Simulation summary

When AgCoP [F-43m] is calculated with r2SCAN+rVV10, the net magnetization is 0.55 μB/atom.
When TiAu4Zn3 intermetallic [P4/mmm, No. 123] is calculated with optB86b-vdW, the E_form is -0.27 eV/atom.
We ran SCAN on scandium aluminum nitride (ScAlN2) [P-4m2, No. 115] (at 3 GPa) and found that its volume is 12.1 Å³/atom.
When hydrogen bromide phase III (at 1.5 GPa) is calculated with r2SCAN+D3(BJ), the volume is 19.1 Å³/atom. Experimentally, HBr (Cmc21) at ambient pressure has a volume of 23.36 Å³/atom (diffraction).
When carbon dioxide [R-3m, No. 166] (at 1.5 GPa) is calculated with DD-PBE0, the computed E_g is 11.73 eV.
When rubidium cadmium fluoride (Rb2CdF4) [I4/mmm, No. 139] is calculated with HSE06, the computed E_g is 5.88 eV.
When Zn4SSe2Te [I-42m, No. 121] is calculated with r2SCAN+rVV10+SOC, the computed E_g is 1.78 eV.
When indium manganese zinc fluoride (In2MnZnF6) [Fm-3m, No. 225] (-2% biaxial strain in the (110) plane) is calculated with MACE-MPA-0 (machine-learned potential) (remark: without LO-TO splitting), the ω_max(Γ) is 439 cm^-1.
When HfNbBN [R3m, No. 160] (on the lattice of HfNbCN) is calculated with r2SCAN, the ρ(300 K) is 23.6 μΩ·cm.
We ran PBEsol on indium gallium aluminum arsenide (InGaAlAs3) [Cm, No. 8] and found that its volume is 24.4 Å³/atom.
When potassium scandium selenide (KScSe2) [R-3m, No. 166] is calculated with r2SCAN, the volume is 26.2 Å³/atom.
We ran r2SCAN+D3(BJ) on Zr3S2Se4 [R3, No. 146] (+1% uniaxial strain along [0001]) and found that its volume is 24.9 Å³/atom.